First-principles data

| compound | space group | case | method | result | observed |
|---|---|---|---|---|---|
| silicon dioxide | Cc, No. 9 | under 4 GPa pressure | PBEsol | lattice constant a 4.930 angstrom; lattice parameter b 8.086 angstrom; c-axis lattice parameter 7.931 angstrom; mass per unit volume 2.533 g/cc; average nearest-neighbor distance 1.610 angstrom; shortest O–neighbor distance in the first coordination shell 1.602 angstrom | SiO2 (Cc): a = 18.49, b = 4.991 Å (single crystal, single-crystal X-ray diffraction, on the paper's own axes); SiO2 (low tridymite (monoclinic), Cc) at ambient pressure: density = 2.26 g/cm³ |
| RhO2 | P42/mnm | - | PBEsol | lattice constant a 4.465 angstrom; c-axis lattice parameter 3.079 angstrom; mass per unit volume 7.299 g/cc; average nearest-neighbor distance 1.939 angstrom; shortest O–neighbor distance in the first coordination shell 1.939 angstrom; distance from O to its farthest first-shell neighbor 1.963 angstrom | a = 4.489, c = 3.09 Å (rutile), density = 7.2 g/cm³ (tetragonal, 298 K) |
| WSiC2 | P63mc | +3% biaxial strain in the (0001) plane | PBE | lattice constant a 3.199 angstrom; c-axis lattice parameter 11.09 angstrom; mass per unit volume 7.972 g/cc; average nearest-neighbor distance 1.970 angstrom; shortest W–neighbor distance in the first coordination shell 2.059 angstrom; distance from W to its farthest first-shell neighbor 2.119 angstrom | - |
| CsCl-type TiRu | - | - | PBE | lattice constant a 3.081 angstrom; mass per unit volume 8.460 g/cc; average nearest-neighbor distance 2.668 angstrom | a = 3.067 Å (B2) |
| WMoO6 | Pmm2 | - | PBEsol | lattice constant a 3.766 angstrom; lattice parameter b 7.489 angstrom; c-axis lattice parameter 3.952 angstrom; mass per unit volume 5.598 g/cc; average nearest-neighbor distance 1.818 angstrom; shortest W–neighbor distance in the first coordination shell 1.766 angstrom | - |
| gallium vanadium carbide (GaVC₂) | P3m1, No. 156 | uniaxial [0001] strain of -2.25% | PBE | lattice constant a 3.320 angstrom; c-axis lattice parameter 15.18 angstrom; mass per unit volume 4.972 g/cc; average nearest-neighbor distance 1.913 angstrom; shortest C–neighbor distance in the first coordination shell 1.823 angstrom; distance from C to its farthest first-shell neighbor 2.119 angstrom | - |
| hafnium zirconium titanium sulfide (Hf₂ZrTi₂S₁₀) | - | freestanding sheet, uniaxially strained in-plane by -1%, normal to a shortest lattice vector | PBEsol | lattice constant a 6.104 angstrom; lattice parameter b 17.40 angstrom; average nearest-neighbor distance 2.447 angstrom; geometric thickness (center to center of the outermost atoms) 2.904 angstrom; shortest S–neighbor distance in the first coordination shell 2.418 angstrom; distance from S to its farthest first-shell neighbor 2.536 angstrom | - |
| ordered Hf₀.₅Zr₀.₅N | P-6m2, No. 187 | uniaxial [1-100] strain of +1% | PBE | lattice constant a 3.195 angstrom; c-axis lattice parameter 5.463 angstrom; mass per unit volume 10.30 g/cc; average nearest-neighbor distance 2.279 angstrom; shortest N–neighbor distance in the first coordination shell 2.273 angstrom; distance from N to its farthest first-shell neighbor 2.313 angstrom | - |
| magnesium cadmium mercury selenide (MgCdHgSe₃) | P3m1, No. 156 | - | r2SCAN | lattice constant a 4.313 angstrom; c-axis lattice parameter 10.51 angstrom; mass per unit volume 5.630 g/cc; average nearest-neighbor distance 2.620 angstrom; shortest Cd–neighbor distance in the first coordination shell 2.652 angstrom; distance from Cd to its farthest first-shell neighbor 2.656 angstrom | - |
| tantalum vanadium selenide (TaVSe₅) | I4mm, No. 107 | under 2 GPa pressure | PBEsol | lattice constant a 6.558 angstrom; c-axis lattice parameter 11.28 angstrom; mass per unit volume 4.293 g/cc; average nearest-neighbor distance 2.302 angstrom; shortest Ta–neighbor distance in the first coordination shell 2.331 angstrom; distance from Ta to its farthest first-shell neighbor 2.434 angstrom | - |
| silver copper sulfide | Pnma, No. 62 | - | PBE | lattice constant a 8.335 angstrom; lattice parameter b 4.025 angstrom; c-axis lattice parameter 6.644 angstrom; mass per unit volume 6.064 g/cc; average nearest-neighbor distance 2.330 angstrom; shortest Cu–neighbor distance in the first coordination shell 2.256 angstrom | AgCuS (stromeyerite, Cmcm): density = 6.33 g/cm³ (calculated from X-ray cell) |
| ordered Cd₀.₇₅Hg₀.₂₅Te | P3m1, No. 156 | - | PBEsol | lattice constant a 4.591 angstrom; c-axis lattice parameter 30.10 angstrom; mass per unit volume 6.336 g/cc; average nearest-neighbor distance 2.814 angstrom; shortest Te–neighbor distance in the first coordination shell 2.812 angstrom; distance from Te to its farthest first-shell neighbor 2.825 angstrom | - |
| Ti-Mo-Co compound Ti₃Mo₃Co₇ | R3m, No. 160 | biaxially strained by +1.5% in the (11-20) plane | r2SCAN | lattice constant a 4.743 angstrom; c-axis lattice parameter 25.78 angstrom; mass per unit volume 8.480 g/cc; average nearest-neighbor distance 2.461 angstrom; shortest Ti–neighbor distance in the first coordination shell 2.536 angstrom; distance from Ti to its farthest first-shell neighbor 2.918 angstrom | - |
| ordered Ge₀.₂₅Si₀.₇₅O₂ | Immm, No. 71 | under 2 GPa pressure | PBEsol | lattice constant a 5.456 angstrom; lattice parameter b 5.974 angstrom; c-axis lattice parameter 6.021 angstrom; mass per unit volume 4.821 g/cc; average nearest-neighbor distance 1.776 angstrom; shortest O–neighbor distance in the first coordination shell 1.760 angstrom | - |
| alpha-aluminium sulfide | P6₁, No. 169 | biaxially strained by -1% in the (0001) plane | PBE | lattice constant a 6.559 angstrom; c-axis lattice parameter 17.44 angstrom; mass per unit volume 2.303 g/cc; average nearest-neighbor distance 2.263 angstrom; shortest S–neighbor distance in the first coordination shell 2.240 angstrom; distance from S to its farthest first-shell neighbor 2.517 angstrom | unstrained Al2S3 (P61): a = 6.423, c = 17.83 Å (single crystal, X-ray diffraction), density = 2.32 g/cm³ (single crystal) |
| zirconium titanium niobium nitride (Zr₂Ti₄NbN₇) | R-3m, No. 166 | under 3 GPa pressure | PBE | lattice constant a 3.084 angstrom; c-axis lattice parameter 52.92 angstrom; mass per unit volume 6.454 g/cc; average nearest-neighbor distance 2.170 angstrom; shortest Zr–neighbor distance in the first coordination shell 2.240 angstrom; distance from Zr to its farthest first-shell neighbor 2.250 angstrom | - |